Computed values

compound & space group & case & experimental value & method & electron affinity [eV] \\
\hline
wurtzite InSb & - & (11-20) facet, t_film = 7.0 Å & InSb (F-43m): electron affinity = 4.59 eV & PBE+D3 & 4.09 \\
cadmium zinc telluride (CdZnTe2) & No. 156 & (11-20) facet, t_film = 11.0 Å & - & PBE0@PBE & 3.13 \\